Simulation summary

Compound  Symmetry  System  Functional  Result  lab value
Ni1 Pd1 Zn2  #123  -  PBE  cell parameter a 3.033 Å; lattice constant c 5.780 Å; ρ$_{calc}$ 9.239 g/cm^3; average nearest-neighbor distance 2.558 Å; d$_{min}$(Pd–first shell) 2.646 Å; maximum first-shell bond length around palladium 3.033 Å  -
Fe3 La1 Si2  #191  -  PBE  cell parameter a 5.304 Å; lattice constant c 3.702 Å; ρ$_{calc}$ 6.676 g/cm^3; average nearest-neighbor distance 2.512 Å; d$_{min}$(La–first shell) 3.062 Å; maximum first-shell bond length around lanthanum 3.234 Å  -
KMgAs  P4/nmm  -  PBE  cell parameter a 4.577 Å; lattice constant c 7.869 Å; ρ$_{calc}$ 2.787 g/cm^3; average nearest-neighbor distance 2.988 Å; d$_{min}$(K–first shell) 3.485 Å; maximum first-shell bond length around potassium 3.615 Å  a = 4.546, c = 7.716 Å
Al2 In2 N3 P1  #25  under uniaxial strain of +3% in the [100] direction  LDA  cell parameter a 3.491 Å; unit-cell edge length b 3.515 Å; lattice constant c 9.557 Å; ρ$_{calc}$ 5.049 g/cm^3; average nearest-neighbor distance 2.045 Å; d$_{min}$(N–first shell) 1.941 Å  -
Mo3 N2 W1  #44  (100) biaxial strain, ε = +0.8%  PBE  cell parameter a 4.196 Å; unit-cell edge length b 4.274 Å; lattice constant c 8.301 Å; ρ$_{calc}$ 11.14 g/cm^3; average nearest-neighbor distance 2.126 Å; d$_{min}$(N–first shell) 2.116 Å  -
Mg1 N2 Sn1  #160  (11$\bar{2}$0) biaxial strain, ε = +3%  PBEsol  cell parameter a 3.468 Å; lattice constant c 17.32 Å; ρ$_{calc}$ 4.838 g/cm^3; average nearest-neighbor distance 2.063 Å; d$_{min}$(Mg–first shell) 2.082 Å; maximum first-shell bond length around magnesium 2.224 Å  -
Ag1 Li2 Sn2  #141  -  PBEsol  cell parameter a 4.551 Å; lattice constant c 19.80 Å; ρ$_{calc}$ 5.817 g/cm^3; average nearest-neighbor distance 2.734 Å  a = 4.563, c = 20.182 Å (single crystal, single-crystal X-ray diffraction)
Mn1 O6 Se2  #14  -  PBE+U  cell parameter a 5.159 Å; unit-cell edge length b 6.918 Å; lattice constant c 9.004 Å; conventional-cell β 124.3 °  a = 5.061, b = 6.66 Å (single crystal, single-crystal X-ray diffraction, on the paper's own axes)
moschelite (HgI)  I4/mmm  at 1 GPa  r2SCAN+D3(BJ)  cell parameter a 4.811 Å; lattice constant c 11.75 Å; ρ$_{calc}$ 8.001 g/cm^3; average nearest-neighbor distance 2.700 Å; d$_{min}$(Hg–first shell) 2.622 Å; maximum first-shell bond length around mercury 2.779 Å  HgI (Hg2Cl2 type, I4/mmm) at ambient pressure: a = 4.924, c = 11.633 Å; HgI (tetragonal, I4/mmm) at ambient pressure: density = 7.7 g/cm³ (X-ray density)
Ge1 N4 Si2  #9  -  PBEsol  cell parameter a 6.538 Å; unit-cell edge length b 9.332 Å; lattice constant c 5.686 Å; ρ$_{calc}$ 4.320 g/cm^3; average nearest-neighbor distance 1.754 Å; conventional-cell β 125.0 °  -
O2 Pb1 Se1 Zr1  #99  -  PBE  cell parameter a 4.035 Å; lattice constant c 6.159 Å; ρ$_{calc}$ 6.780 g/cm^3; average nearest-neighbor distance 2.305 Å; d$_{min}$(Se–first shell) 2.607 Å; maximum first-shell bond length around selenium 2.607 Å  -
TaNb3P4  Pmm2  -  PBE  cell parameter a 3.338 Å; unit-cell edge length b 3.345 Å; lattice constant c 11.43 Å; ρ$_{calc}$ 7.591 g/cm^3; average nearest-neighbor distance 2.539 Å  -